At the GGA-PBE level, ordered SnS₁.₂₅Se₀.₇₅ (space group Cm, #8) (ε_biax = -1% in the (001) plane) shows a strain energy of 1.366 meV atom⁻¹ and an average in-plane normal stress (+ tensile, − compressive) of -0.855 GPa. At the EAM (force field) level, B20 AlPt (space group P2₁3, #198) (at 6 GPa) shows a volume of 14.8 Å³ per atom. According to r²SCAN, a 2D form of VWS₂Te₂ (lattice fixed to that of WMoS₂Te₂) has a calculated electronic band gap of 0.00 eV. At the GGA-PBEsol level, Hf2MoNbO8 (space group Amm2) shows an E_f of -2.78 eV/atom. According to GGA-PBE, Sn₅SSeTe₃ (space group I4mm, #107) (ε_biax = +2% in the (110) plane) has a strain energy of 6.036 meV atom⁻¹ and an average in-plane normal stress (+ tensile, − compressive) of 1.484 GPa. According to DFT-LDA, CuPt-ordered Ga₀.₅Al₀.₅As (space group R3m, #160) (at 0.5 GPa) (remark: without LO-TO splitting) has a highest Γ-point phonon frequency of 369 cm-1. At the GGA-PBEsol level, GaScY₂N₄ (space group R3̄m, #166) shows a volume of 12.3 Å³ per atom. According to r²SCAN, In₃Ag₂Au₃Pd₄ (space group P3̄m1, #164) has a cell length a of 4.598 Å, a c lattice constant of 11.34 Å, a mass density of 12.61 g cm⁻³, a mean NN distance of 2.770 Å, a d_min(Au–first shell) of 2.771 Å and a maximum distance from Au to its first-shell neighbors of 3.268 Å. According to HSEsol, BaSnTi2O6 (space group Pmm2) has a calculated smallest valence-to-conduction band gap at the same k-point of 3.382 eV. According to MACE-MPA-0 (machine-learned potential), HgCdSSe (space group P3m1, #156) (remark: without LO-TO splitting) has a highest Γ-point phonon frequency of 236 cm-1. According to GGA-PBEsol, wurtzite gallium monophosphide (space group P6₃mc, #186) (+0.8% uniaxial deformation along [112̄0]) (remark: without LO-TO splitting) has a highest Γ-point phonon frequency of 365 cm-1. Experiment gives unstrained GaP (F-43m) a highest zone-centre phonon of 366 cm⁻¹ (300 K, infrared reflectivity). According to BLYP, RbLiAu2 (space group P4/mmm) (at 4 GPa) (remark: doubtful) has a Fermi-surface average of v_F of 6.261 10⁵ m/s.